First-principles data

At the PBE level, ordered NaAlSi0.5Ge0.5 in P4mm, tetragonal shows a calculated band gap of 0.0 eV.

According to r²SCAN, Al5B2As7 in R3m has a hole mass (harmonic mean over directions) of 0.217 m_e.

According to r²SCAN, ordered Sc0.5In0.25Ga0.25N in P2_1/m, monoclinic has a volume of 11 Å³ per atom.

At the RPBE level, Cu3Au-type Pd3Sn shows a volume of 17 Å³ per atom. As measured, it has a volume of 15.61 Å³/atom (diffraction).

At the LDA level, Ba2SiVS6 in P-3m1 shows a net magnetic moment of 0.1 μB per atom.

At the PBEsol level, Mg2O3Zn in P-3m1, trigonal (-3% uniaxial strain along [0001]) (remark: without LO-TO splitting) shows a highest zone-center phonon frequency of 623 cm⁻¹.

According to HSE06@PBE, Al8P3As5 in Pm has a calculated band gap of 2.0 eV.

At the LDA level, silver aluminate (AgAlO2) in R3m, rhombohedral (at 4.5 GPa) shows a hole mass (harmonic mean over directions) of 1.107 m_e.

At the MACE-MPA-0 (machine-learned potential) level, GeO4Pb in Cmmm, orthorhombic shows a shear modulus (Hill average) of 75.28 GPa, a Young's modulus (Hill average) of 195.9 GPa, a Poisson's ratio (Hill average) of 0.301, a longitudinal speed of sound in a polycrystal of 5.811 km/s, a transverse speed of sound in a polycrystal of 3.099 km/s and an elastic Debye temperature of 448.5 K.

According to PBEsol, ordered LiBr0.5Cl0.5 in Fd-3m, cubic has a volume of 18 Å³ per atom.

At the RPBE level, ordered AlP0.5As0.5 in P3m1, trigonal (+1% uniaxial strain along [0001]) shows a hole mass (harmonic mean over directions) of 0.344 m_e, an energy relative to the unstrained cell of 0.927 meV/atom and a uniaxial stress, positive in tension of 1.321 GPa.

At the r²SCAN+SOC level, rock-salt SnSe in Fm-3m shows a volume of 27 Å³ per atom. Experiment gives it a volume of 27.27 Å³/atom (diffraction).